We ran GAM on KIn2GaI4 (space group P2/m) and found that its volume is 46.6 Å³/atom.
We ran HSE06 on monoclinic Ta2Nb4As3Bi3 (space group Cm) (remark: doubtful: it includes the strain energy of another functional's geometry) and found that its formation energy is -0.21 eV/atom.
When MgCd3Te4 (space group P21/m) is calculated with r2SCAN, the density of states within about 0.4 eV of the Fermi level is 0.175 states/eV per atom.
When orthorhombic Ni5In2 (space group Cccm) is calculated with r2SCAN, the longest distance from In to its first shell of neighbours is 2.748 Å.
When tetragonal UCu2Si2 (space group I4/mmm) is calculated with PBEsol, the volume is 15.1 Å³/atom. Experiment gives it a volume of 15.75 Å³/atom (diffraction).
When tetragonal Al2GeSe (space group I-42d) is calculated with SevenNet-0 (machine-learned potential), the formation energy is -0.39 eV/atom.
When hexagonal ordered Ba0.5Ca0.5Si2 (space group P6/mmm) is calculated with r2SCAN, the volume is 22.6 Å³/atom.
When TaNb4 (space group C2/m) (on the lattice of ZrNb4) is calculated with r2SCAN+rVV10, the density of states within about 0.2 eV of the Fermi level is 1.476 states/eV per atom.
When C8H6N2O2Te4 (space group P-1) is calculated with r2SCAN+D4, the density of states within about 0.4 eV of the Fermi level is 0.088 states/eV per atom.
When trigonal Cr2Se3 (space group P-31c) is calculated with HSE06, the calculated band gap is 0.00 eV.
We ran r2SCAN+D3(BJ) on monoclinic ordered Al0.5In0.5N (space group P2_1/m) and found that its calculated band gap is 0.00 eV. As measured, Al0.5In0.5N (alloy, wurtzite, P63mc) has an optical gap of 2.56 eV (film, sputtered on sapphire, degenerate n-type 10^20-10^21 cm-3, Burstein-Moss shifted).
When orthorhombic Pd4Ag2Au (space group Immm) is calculated with SevenNet-0 (machine-learned potential), the formation energy is -0.05 eV/atom.
We ran optB86b-vdW+U on Mn2Cl2BrI (space group Cm) (spins 120° spiral) and found that its largest spin moment on one atom is 4.614 μB and its energy relative to the parallel start is -0.296 meV per Mn atom.
We ran GLLB-SC on triclinic Al3AuO6 (space group P-1) (P = 2 GPa) and found that its hole mass (harmonic mean over directions) is 2.579 m_e.
We ran HSE06 on monoclinic ordered Hg0.6Zn0.4Te (space group Cm) and found that its volume is 32.6 Å³/atom.
We ran SCAN0 on SrGa2P2 (space group P63/mmc) (on the lattice of SrAl2P2) and found that its calculated smallest direct gap is 1.952 eV and its median energy of the optical transitions is 5.130 eV.
We ran PBEsol on cubic Ag (space group Fm-3m) (+1.5% biaxial (110) strain at constant perpendicular cell length) and found that its density of states within about 0.2 eV of the Fermi level is 0.268 states/eV per atom, its mean Fermi velocity is 14.07 10⁵ m/s, its energy relative to the unstrained cell is 5.716 meV/atom and its mean in-plane stress, positive in tension is 3.617 GPa.
When TlAgMnSnCl6 (space group R3) (on the lattice of TlAgMnSnBr6) is calculated with r2SCAN, the net magnetic moment is 0.50 μB/atom.
We ran SevenNet-0 (machine-learned potential) on tetragonal Pb4MgS3Se2 (space group I4mm) ([100]–[001] shear strain: +3%) and found that its energy relative to the unstrained cell is 0.487 meV/atom and its shear stress is 0.229 GPa.
When monoclinic Sr2CoN2O8 (space group C2/m) is calculated with r2SCAN, the hole mass (harmonic mean over directions) is 1.473 m_e and the largest spin moment on one atom is 2.633 μB.
When orthorhombic BeHgGe2As4 (space group Aem2) is calculated with PET-OMAD-S (machine-learned potential), the transverse speed of sound in a polycrystal is 2.311 km/s and the elastic Debye temperature is 272.6 K.
We ran PBEsol on tetragonal Ta7Ni (space group I4/mmm) and found that its elastic constant C33 is 273.6 GPa, its elastic constant C44 is 84.98 GPa, its Poisson's ratio (Hill average) is 0.344, its longitudinal speed of sound in a polycrystal is 4.337 km/s, its transverse speed of sound in a polycrystal is 2.115 km/s and its elastic Debye temperature is 276.2 K.
When tetragonal HfZrPt2Pd4 (space group P4/mmm) (biaxial ε_∥ = +0.8%, (110) plane) is calculated with r2SCAN, the calculated band gap is 0.00 eV.
We ran HSE06+BSE on cubic perovskite LaGaO3 and found that its reflectance at 589 nm is 14.37 % and its refractive index at 589 nm is 2.221.
We ran LDA on Rb2AuCuTe2 (space group C2/m) and found that its mean electron effective mass is 0.25 m_e.
When tetragonal Ca4AuO5 (space group I4/m) is calculated with r2SCAN, the density is 5.301 g/cm³, the mean distance to the nearest neighbour is 2.359 Å, the lattice constant a is 7.601 Å, the lattice constant c is 4.742 Å and the mean distance from the Au site to its 6 nearest neighbours is 2.449 Å.
We ran AM05 on cubic Ba2PtCuZn6 (space group Fm-3m) and found that its calculated band gap is 0.00 eV.
We ran SevenNet-0 (machine-learned potential) on tetragonal La2Pd4Al3Si (space group P-4m2) and found that its volume is 19.7 Å³/atom.
We ran LDA on tetragonal Co2HfGe2 (space group I4/mmm) (remark: doubtful: it includes the strain energy of another functional's geometry) and found that its formation energy is -0.47 eV/atom.
When tetragonal CaWMnP2 (space group I-4m2) (-2% uniaxial deformation along [100]) is calculated with r2SCAN (remark: doubtful), the energy relative to the unstrained cell is 1.078 meV/atom and the uniaxial stress, positive in tension is -0.718 GPa.
We ran r2SCAN on monoclinic CsIBr6 (space group C2/m) and found that its hole mass (harmonic mean over directions) is 0.597 m_e and its energy relative to the P-1 structure is 46.82 meV/atom.
We ran HSE06 on orthorhombic Ga6S2OSe6 (space group Imm2) and found that its volume is 24.1 Å³/atom.